DFT results

| formula | symmetry | measured | theory | result |
|---|---|---|---|---|
| SrAsBr | P21/m | - | DFT-HSE06 | theoretical lowest direct bandgap 0.67 eV |
| Rb2Pd(CN)4 | P-1, #2 | - | DFT-HSE06 | theoretical lowest direct bandgap 5.67 eV; density 2.23 g/cm³; E_hull (compound itself excluded from the hull) 46 meV per atom |
| TlAuCl4 | P4/mcc, #124 | - | DFT-HSE06 | theoretical lowest direct bandgap 1.97 eV |
| BaB2Se4 | Cccm, #66 | - | DFT-HSE06 | theoretical lowest direct bandgap 2.67 eV |
| Li2GaBO4 | I-4, #82 | - | DFT-HSE06 | theoretical lowest direct bandgap 6.77 eV; density 3.70 g/cm³; E_hull (compound itself excluded from the hull) 32 meV per atom |
| Zn4SI6 | F-43m, #216 | - | DFT-HSE06 | theoretical lowest direct bandgap 3.03 eV; theoretical SOC-corrected band gap 2.69 eV |
| BaCuSbSe3 | P21/m, #11 | - | DFT-HSE06 | theoretical lowest direct bandgap 1.37 eV; density 5.67 g/cm³ |
| In2SnI4 | Pbam, #55 | - | r²SCAN+rVV10 | theoretical lowest direct bandgap 2.00 eV |
| Li2AuPS4 | C2, #5 | - | DFT-r2SCAN | theoretical lowest direct bandgap 2.33 eV |
| Na4CuAgSb2 | C2/m, #12 | - | DFT-HSE06 | theoretical lowest direct bandgap 1.21 eV |
| Na3YF6 | P21, #4 | - | DFT-HSE06 | theoretical lowest direct bandgap 8.47 eV |
| BiSBr | P3m1, #156 | BiSBr (Pnma): smallest direct gap = 2.25 eV (nanostructure, optical absorption) | DFT-HSE06 | theoretical lowest direct bandgap 2.40 eV |
| CsICl4 | I4/mcm, #140 | - | DFT-HSE06 | theoretical lowest direct bandgap 3.48 eV |
| Cs2Cd(SeO3)2 | R-3m, #166 | - | DFT-HSE06 | theoretical lowest direct bandgap 5.52 eV |
| Li2BiAuSe3 | Cc, #9 | - | r²SCAN+rVV10 | theoretical lowest direct bandgap 1.97 eV |
| PtGaSe | P21/c, #14 | - | DFT-HSE06 | theoretical lowest direct bandgap 0.92 eV; density 10.24 g/cm³ |
| CoMnF4 | R-3m, #166 | - | r²SCAN+U | theoretical lowest direct bandgap 3.76 eV |
| Zn2BeWN4 | Pc, #7 | - | DFT-HSE06 | theoretical lowest direct bandgap 4.14 eV; theoretical SOC-corrected band gap 3.94 eV |
| VO2(OH) | Cc, #9 | - | DFT-HSE06 | theoretical lowest direct bandgap 3.91 eV |
| α-TeI | - | band gap = 1.32 eV (α, single crystal, 300 K, direct, optical absorption) | DFT-HSE06 | theoretical lowest direct bandgap 1.44 eV |
| κ-Ga2O3 | Pna21, #33 | smallest direct gap = 4.9 eV (ε (κ)) | DFT-HSE06 | theoretical lowest direct bandgap 4.28 eV |
| LuGaF6 | R-3 | - | DFT-HSE06 | theoretical lowest direct bandgap 9.08 eV |
| WMoTe4 | P-6m2, #187 | - | HSE06+D3 | theoretical lowest direct bandgap 1.33 eV; theoretical SOC-corrected band gap 0.72 eV; density 9.52 g/cm³; E_hull (compound itself excluded from the hull) 2 meV per atom |
| Ti2O3F2 | Cmmm, #65 | - | DFT-HSE06 | theoretical lowest direct bandgap 4.23 eV |